Calculated properties

[HSE03] hexagonal GeSb₄Te₇ in P3̄m1, No. 164 (remark: doubtful: the step to a band edge, which was taken from another method's bands, may not hold here): calculated smallest valence-to-conduction band gap at the same k-point = 0.297 eV
[r2SCAN] Zr₅CuPb₃ in P6₃/mcm, No. 193: mean density of states in a window of roughly ±0.4 eV centred on EF = 0.718 states/eV per atom
[HSE06@PBE] InAlO₃ in R3̄c, No. 167: calculated smallest valence-to-conduction band gap at the same k-point = 3.480 eV
[r2SCAN+rVV10] Sn₂GeSiO₈ in Pm, No. 6, +1.5% biaxial strain parallel to (001), zero out-of-plane strain: harmonic mean of the directional hole effective masses = 1.621 m₀
[PBE0@PBE] LuTaO₄ in P4̄m2, No. 115, at p = 4.5 GPa: calculated VBM–CBM gap = 5.30 eV
[PBEsol] Na2BeSiO4 in Pc: calculated VBM–CBM gap = 4.54 eV
[PBEsol] Mg₅In₃ in P3m1, No. 156: D_calc = 4.173 g cm⁻³, average distance from each atom to its closest neighbor = 3.123 Å, cell parameter a = 3.257 Å, cell length c = 20.18 Å, mean Mg-site bond distance (CN = 12) = 3.197 Å
[LDA] orthorhombic GeS in Pnma, +3.6% biaxial strain in the (100) plane, other dimensions held: calculated smallest valence-to-conduction band gap at the same k-point = 1.184 eV; vs measured: unstrained GeS (Pnma): smallest direct gap = 1.6 eV (single crystal, room-temperature absorption)
[PBEsol+D3(BJ)] Ga₂AlAs₃ in Imm2, No. 44, uniaxial [010] strain of -0.8%: V/N = 22.1 Å³/atom
[PBEsol] Sc5Ga2N7 in C2/m: D_calc = 5.100 g cm⁻³, average distance from each atom to its closest neighbor = 2.180 Å, cell parameter a = 10.29 Å, b = 3.120 Å, cell length c = 9.443 Å, interaxial angle β in the conventional cell = 96.67 deg
[PBE] SnCd2Se3 in I4/mmm, -2.4% biaxial strain in the (100) plane: V/N = 24.4 Å³/atom
[PBEsol] Ge₂ZrTiO₆ in I4mm, No. 107: frequency of the lowest Γ-point optical mode (negative values denote imaginary frequencies) = -185.9 cm⁻¹, ε∞ (isotropic average) = 6.085, n_avg (long-wavelength limit, mean over directions) = 2.467, signed birefringence (nε − nω) = -0.046
[PBEsol] InGa3As3Sb in Amm2, +3% shear strain between [010] and [100]: elastic strain energy = 1.607 meV atom⁻¹, shear stress = 0.677 GPa
[MS2] α-CsPbI₃: calculated VBM–CBM gap = 1.34 eV
[PBE+D3(BJ)] CsZn₂Al₂ in I4/mmm, No. 139: V/N = 24.2 Å³/atom
[r2SCAN] Nb₂Mo₂S₃Se₅ in P3m1, No. 156 (remark: doubtful: it includes the strain energy of another functional's geometry): E_form = -0.91 eV atom⁻¹
[PBE] HfZr3C2N2 in Cm, +1.5% biaxial strain in the (100) plane: V/N = 12.8 Å³/atom
[PBEsol] Sr₂ZrSnO₆ in P4mm, No. 99: V/N = 13.8 Å³/atom
[HSE03] ε-HFeO₂ in Pmn2₁, No. 31: largest local magnetic moment (spin contribution) = 4.050 Bohr magnetons; vs measured: HFeO2 (α (goethite), Pnma): ordered moment = 4 μB (for Fe)
[PBEsol] Cs₃BrI₂ in C2/m, No. 12, at p = 1.5 GPa: cell parameter a = 18.25 Å, b = 6.082 Å, cell length c = 10.54 Å, D_calc = 5.090 g cm⁻³, average distance from each atom to its closest neighbor = 3.668 Å, shortest Br nearest-neighbour distance = 3.620 Å
[vdW-DF-C09] CrTaO₄ in I4₁md, No. 109, +2.4% biaxial strain parallel to (110), zero out-of-plane strain: magnetic moment = 0.50 μB/atom
[PBE] GaAlWO₆ in P4̄2₁m, No. 113: cell parameter a = 4.588 Å, cell length c = 8.852 Å, D_calc = 6.712 g cm⁻³, average distance from each atom to its closest neighbor = 1.919 Å, shortest Ga nearest-neighbour distance = 1.980 Å, maximum distance from Ga to its first-shell neighbors = 2.034 Å
[PBE] CdZnTe₂ in P4̄m2, No. 115, +2.4% biaxial strain parallel to (110), zero out-of-plane strain: effective mass of electrons = 0.06 m₀
[PBE+D3(BJ)] Se in P3₁21, No. 152, under biaxial strain of +1.5% in the (0001) plane: cell parameter a = 4.104 Å, cell length c = 5.091 Å, D_calc = 5.297 g cm⁻³, average distance from each atom to its closest neighbor = 2.437 Å, shortest Se nearest-neighbour distance = 2.437 Å, maximum distance from Se to its first-shell neighbors = 2.437 Å; vs measured: unstrained Se (gray (hexagonal), P3121): a = 4.36, c = 4.95 Å; unstrained Se (hexagonal-rhombohedral, P3121): density = 4.792 g/cm³ (293 K)